Computed values

HISS predicts that TaNb7As2P6 (space group Cm) has a density of states within about 0.4 eV of the Fermi energy of 0.145 states/eV per atom.
HSE06 predicts that the Cl_S defect (site 1 of 5) in CdZn5S5Se (space group Cm) (1 of 15 replaced) (remark: doubtful: it includes the strain energy of another functional's geometry) has a substitutional energy of 1.4 eV.
HSE06 predicts that MgHg2S3 (space group Imm2) has a volume per atom of 25 Å^3/atom.
r²SCAN gives BaSrSnO4 (space group Cmcm) a ΔHf of -2.6 eV per atom.
r²SCAN gives the P_Sb defect (6-fold site) in a sheet of Bi2Sb2S3Se3 (1 of 12 replaced) (remark: doubtful: it includes the strain energy of another functional's geometry) a substitutional energy of 0.7 eV.
HISS predicts that a (11-20)-oriented YScCSe surface (space group R3m) (thickness t = 8.9 Å) has a calculated minimum direct band gap of 1.571 eV.
r²SCAN gives the Na_Zr defect in CrB-type ZrAl (1 of 12 replaced) a unit-cell parameter a of 3.373 Å, a unit-cell parameter b of 10.92 Å, a lattice constant c of 4.297 Å, a mean dopant–neighbour distance over the 13 closest atoms of 3.165 Å and a ΔV_atom/V_atom of 0.793 %.
r²SCAN predicts that the V_Se^{0} defect in Y8PtSe3S4 (space group R-3m) (calculated in a cell of 32 atoms) has a density of states within about 0.4 eV of the Fermi energy of 0.480 states/eV per atom.
PBEsol gives Co3Si (space group I4/mmm) a density of states within about 0.4 eV of the Fermi energy of 1.263 states/eV per atom, a degree of spin polarisation around EF of -26.91 % and a maximum site-projected spin moment of 1.250 μB.
r²SCAN gives a (10-11)-oriented IrRh4 surface (space group R-3m) (thickness t = 9.3 Å) a surface energy γ of 2.7 J m⁻².
WC predicts that a (11-20)-oriented K6AsBi surface (space group P-6m2) (thickness t = 11.9 Å) has an EA of 1.5 eV.
r2SCAN+SOC predicts that the (100) surface of EuC2 (europium dicarbide) (space group I4/mmm) (thickness t = 3.8 Å) has a net magnetic moment μ of 2.3 μB per atom.
PBEsol gives Au5Cu6Zn (space group Immm) a lowest q = 0 optical phonon frequency ν_opt (minus sign if imaginary) of 65.21 cm-1.
PBEsol+U gives SmTlSe2 (space group R-3m) a density of states within about 0.4 eV of the Fermi energy of 0.792 states/eV per atom, a degree of spin polarisation around EF of 30.12 % and a maximum site-projected spin moment of 5.744 μB.
DD-r2SCANH gives Zn substituting for Cu in CuAu-ordered CuAlSe2 (space group P-4m2) (1 in 8) (remark: doubtful) a M_tot per cell of 0.250 μB and a maximum site-projected spin moment of 0.017 μB.
r2SCAN+D3(BJ) predicts that a neutral S vacancy (site 3 of 5) in HfTi4S10 (space group P-3m1) (45-atom cell) has an average outward relaxation of the first-neighbor shell around the defect of 0.325 Å and a greatest distance moved by any host atom of 0.349 Å.
When undoped BaZrO3 (cubic perovskite, Pm-3m) is measured, the band gap is 4.8 eV (powder, UV-visible spectroscopy). HSE06 predicts that the Ta_Zr defect in BaZrO3 (barium zirconate) (space group R-3c) (1 of 6 replaced) has a calculated largest eigenvalue gap in the neighborhood of the Fermi level of 4.281 eV and a calculated highest occupied to lowest unoccupied eigenvalue gap of 0.000 eV.
PET-OMat-S (machine-learned potential) gives the V_Pd^{0} defect (site 5 of 5) in CrPd14Te (space group P4/mmm) (vs. pure elements, 32 atoms/cell) an E_f of 1.0 eV.
BEEF-vdW predicts that RhCo2Ni3Al6 (space group Amm2) has a density of states within about 0.4 eV of the Fermi energy of 0.501 states/eV per atom.
r²SCAN predicts that the (100) surface of BaVN3 (space group Cmcm) (4.2 Å film) has a calculated band gap of 0.0 eV.
HSE06+D3(BJ) gives a sheet of VSn2PtS8 (space group Cm) (1 layer) a net magnetic moment μ of 0.1 μB per atom.
r²SCAN predicts that Sn2Si3C4Ge (space group Imm2) has a volume per atom of 14 Å^3/atom.
HSE06 gives a (100)-oriented Ag2GaBO4 surface (space group I-4) (thickness t = 7.3 Å) a calculated band gap of 2.4 eV.
HSE06 predicts that a (110)-oriented Pt4AuCu surface (space group P4/mmm) (thickness t = 3.9 Å) has a density of states within about 0.2 eV of the Fermi energy of 0.640 states/eV per atom.
r²SCAN predicts that the (100) surface of ScNi2B2C (scandium nickel borocarbide) (space group I4/mmm) (thickness t = 5.0 Å) has a density of states within about 0.2 eV of the Fermi energy of 0.614 states/eV per atom.
SOGGA predicts that Ir substituting for Nb in ferroelectric LiNbO3 (space group R3c) (1 in 8) (remark: doubtful: it includes the strain energy of another functional's geometry) has a substitutional energy of 8.0 eV.
MS-B86bl predicts that the (110) surface of TiMnRuAl (space group F-43m) (6.3 Å film) (remark: doubtful) has a calculated band gap of 0.0 eV.
MACE-MPA-0+D3(BJ) (machine-learned potential) gives a sheet of Cu2HfSe3 (space group P21/m) (2 layers) a cleavage energy Ecl of 0.6 J m⁻².
r²SCAN gives a (100)-oriented In2GaAlTe4 surface (space group C2) (thickness t = 10.5 Å) a mean nearest-neighbour distance of 2.748 Å, a slab thickness between the outermost nuclei of 10.96 Å and a shortest interatomic distance of 2.494 Å.
MACE-MPA-0 (machine-learned potential) predicts that the P_N defect (site 3 of 3) in Ti2HfCN2 (space group P-3m1) (1 of 16 replaced) has a substitutional energy of 3.6 eV.
r²SCAN predicts that Li substituting for Pb in PbO2 (space group Pnma) (1 in 8) has a density of states within about 0.4 eV of the Fermi energy of 0.863 states/eV per atom.
LDA gives the N_i^{0} defect in MgZrGa2 (space group P4/mmm) (calculated in a cell of 32 atoms) a density of states within about 0.4 eV of the Fermi energy of 0.348 states/eV per atom.